| Formula | Symmetry | Case | Theory | Bulk modulus [GPa] | experiment |
|---|---|---|---|---|---|
| NaYF4 | R-3m | on the lattice of NaInF4 | PET-MAD-S 1.6 (machine-learned potential) | 74 | - |
| HgMg2S2Se | P3m1 | - | LDA | 56 | - |
| ZrSnSi2O8 | Immm | - | SevenNet-0 (machine-learned potential) | 230 | - |
| Ga6NP5 | C222 | - | SevenNet-0 (machine-learned potential) | 72 | - |
| ZnLa2P2Te | P-6m2 | - | PET-OMat-S (machine-learned potential) | 46 | - |
| TeO2 (tellurium(IV) oxide) | P43212 | - | PBEsol | 45 | bulk modulus 48.7 GPa (single crystal, resonant ultrasound down to 10 K) |
| MgZnO2 | Pmn21 | - | SevenNet-l3i5 (machine-learned potential) | 122 | - |
| IrO2 (iridium(IV) oxide) | Pa-3 | - | optB88-vdW | 303 | - |
| AlBNAs | P-6m2 | - | PBE+D3(BJ) | 80 | - |
| γ-nickel | - | - | PBEsol | 227 | bulk modulus 190 GPa (adiabatic) |
| Ti4TeSe3 | P-6m2 | - | PBE | 106 | - |
| TlAlPAs | P3m1 | - | PET-OMAD-S (machine-learned potential) | 61 | - |